DFT results

formula	space group	case	method	remark	result	observed
Heusler Co2MnSi	Fm-3m	In substituting for Si, 1 in 8	r²SCAN	-	N(E) within ~0.4 eV of EF 0.314 states/eV per atom; cell spin magnetic moment 39.01 Bohr magnetons; maximum local spin moment 3.116 Bohr magnetons	-
orthorhombic ordered Ga0.8Al0.2Sb	Imm2	-	GGA-PBEsol	-	average volume per atom 28.7 A^3/atom	-
tetragonal ordered Hf0.5Zr0.5C	P4/mmm	(110) slab, 4.7 Å film	LDA (VWN)	doubtful	N(E) within ~0.2 eV of EF 0.083 states/eV per atom	-
InAlNSb	P3m1	(11-20) surface, 3.9 Å film	optB88-vdW	-	ionisation energy 5.18 eV	-
orthorhombic RuC2	Pmmn	(100) slab, 3.8 Å film	r2SCAN+rVV10	-	E_vac − EF 4.81 eV	-
alpha-Fe	-	(111) slab, 4.0 Å film	GGA-PBE	-	E_vac − EF 3.55 eV	work function 4.81 eV ((111) face)
alpha-ZrSi	Pnma	(010) surface, 7.5 Å film	PW91	-	N(E) within ~0.2 eV of EF 0.470 states/eV per atom	-
monoclinic HgZnCd2SSe3	Pm	Sb atom occupying a Se lattice site (next to 1 Cd, 2 Hg and 1 Zn), 1 in 12	GGA-PBEsol	-	substitutional energy 1.73 eV	-
Li4Mg3Hg	Im-3m	-	MACE-MPA-0 (machine-learned potential)	-	formation energy from the elements -0.15 eV atom⁻¹	-
monoclinic SnGe3Si2N8	Pm	neutral Sn-on-Si antisite defect (site 1 of 2), 28-atom cell, from the pure elements	GGA-PBEsol	-	defect formation energy 4.21 eV	-
WSeTe	R3m	sheet, 3 layers	PBE0@PBE	doubtful: the step to a band edge, which was taken from another method's bands, may not hold here	calculated lowest direct bandgap 1.467 eV	-
rhombohedral Nb2CN	R-3m	(11-20) slab, 6.3 Å film	GGA-PBEsol	-	mean nearest-neighbour distance 2.089 Å; film thickness (nucleus to nucleus) 4.739 Å; shortest interatomic distance 2.041 Å	-
triclinic Si6C5Ge	P1	-	r²SCAN	-	N(E) within ~0.4 eV of EF 0.075 states/eV per atom	-
orthorhombic NaIO2F2	Cmcm	Hg atom occupying a Na lattice site, 1 in 4	DFT-LDA	-	calculated maximum gap around the Fermi energy 2.102 eV; calculated energy gap between occupied and unoccupied states 0.051 eV	-
spinel Co3O4	-	-	GGA-PBEsol	-	maximum local spin moment 2.136 Bohr magnetons	ordered moment 3.26 μB (spinel, for Co, 4.2 K, Co2+ on tetrahedral A sites)
cubic NbCs2SbO6	Fm-3m	-	GGA-PBEsol	-	polycrystalline shear modulus in the Voigt-Reuss-Hill approximation 114.9 GPa; VRH Young's modulus 278.7 GPa; highest phonon frequency at q = 0 for the cell used in the calculation 701.0 cm-1; Poisson's ratio (Hill) 0.213; polycrystalline longitudinal sound velocity 6.742 km/s; isotropic aggregate VS 4.071 km/s	-
orthorhombic Sn3HfO8	Pmmm	-	GGA-PBEsol	-	calculated maximum gap around the Fermi energy 1.552 eV; calculated energy gap between occupied and unoccupied states 1.552 eV	-
monoclinic ScNa3Cl6	P2_1/c	(010) slab, 3.6 Å film	GGA-PBE	-	CBM depth below vacuum 4.44 eV	-
monoclinic CoGe	-	(100) slab, 17.1 Å film	DFT-LDA	-	calculated band gap 0.00 eV	bulk CoGe (P213): band gap 0 eV (metallic, no gap)
β-AlGaO3	-	(100) slab, 5.8 Å film	HSE06@PBE	-	calculated band gap 4.90 eV	AlGaO3 (alloy, R-3c): band gap 6.45 eV (film, XPS energy-loss onset)
ScAl5N6	Cm	neutral N vacancy (site 2 of 6), 36-atom cell, from the pure elements	GGA-PBE	doubtful: it includes the strain energy of another functional's geometry	defect formation energy 4.42 eV	-
Co2ZrSi2	I4/mmm	Sb substituting for Si, 1 in 10	SCAN	-	N(E) within ~0.4 eV of EF 0.501 states/eV per atom	-
rhombohedral GaInSSe	R3m	atomically thin sheet, 3 layers	HSE06@PBE	doubtful	CBM depth below vacuum 4.51 eV	-
cubic ordered Ge2.5Si0.5N4	F-43m	-	GGA-PBEsol	-	length of lattice vector a 8.151 Å	-